First-principles data

B1 calcium telluride by PBE+rVV10L -> mean atomic volume 32.1 Å^3/atom [expt.: volume 31.93 Å³/atom (diffraction)]
InAlSbAs in No. 160 by PET-OMAD-S (machine-learned potential) -> mean atomic volume 28.6 Å^3/atom
NbWSSe3 in No. 25 by r2SCAN+rVV10 -> mean atomic volume 20.8 Å^3/atom
NiPtPd2Si4 in Pm, 1 + 1 superlattice by PBEsol -> mean atomic volume 14.0 Å^3/atom
In2AlGaP4 in No. 7, 2/2 SL by PBE -> mean atomic volume 23.6 Å^3/atom
MgCdGe2As4 in No. 17, 2/2 SL by PBE+D3(BJ) -> mean atomic volume 25.1 Å^3/atom
ZnSiS3 in No. 9 by PBEsol -> mean atomic volume 20.3 Å^3/atom
HfTiSi2C4 in P3m1, 2 + 2 superlattice by MACE-MPA-0+D3(BJ) (machine-learned potential) -> mean atomic volume 12.3 Å^3/atom
AlGaPAs in No. 115, 2/2 SL by PBEsol -> mean atomic volume 21.5 Å^3/atom
orthorhombic palladium monosilicide by r2SCAN -> mean atomic volume 14.8 Å^3/atom [expt.: volume 14.65 Å³/atom (diffraction)]
SrCaScReO6 in R-3m, 2 + 2 superlattice by PBEsol -> mean atomic volume 12.5 Å^3/atom
TiSiN2O in No. 9 by WC -> mean atomic volume 14.1 Å^3/atom